{"formula": "pyrite-type PtAs2", "xc": "GGA-PBE", "remark": "doubtful: it includes the strain energy of another functional's geometry", "formation energy [eV per atom]": -0.48, "expt.": "formation enthalpy -175.7 kJ/mol (powder, 298 K, torsion effusion decomposition pressures)"}
{"formula": "CsHfF3", "sg": "Pm-3m", "xc": "GGA-PBEsol", "formation energy [eV per atom]": -2.39}
{"formula": "monoclinic CoNiO2", "sg": "P2/m, No. 10", "xc": "GGA-PBE", "remark": "doubtful", "formation energy [eV per atom]": -0.62}
{"formula": "tetragonal TaNbRu6", "sg": "P4/mmm, No. 123", "xc": "PET-MAD-S 1.6 (machine-learned potential)", "formation energy [eV per atom]": -0.17}
{"formula": "CoNi2", "sg": "Fm-3m", "xc": "optB86b-vdW", "remark": "doubtful: it includes the strain energy of another functional's geometry", "formation energy [eV per atom]": 0.53}
{"formula": "rhombohedral SnLa2TiO6", "sg": "R-3, No. 148", "xc": "GGA-PBE", "formation energy [eV per atom]": -2.81}
{"formula": "monoclinic TaNb2N3", "sg": "Cm, No. 8", "xc": "GGA-PBEsol", "formation energy [eV per atom]": -1.37}
{"formula": "FeCoPt2", "sg": "P4/mmm", "xc": "r²SCAN", "remark": "doubtful: it includes the strain energy of another functional's geometry", "formation energy [eV per atom]": -0.24}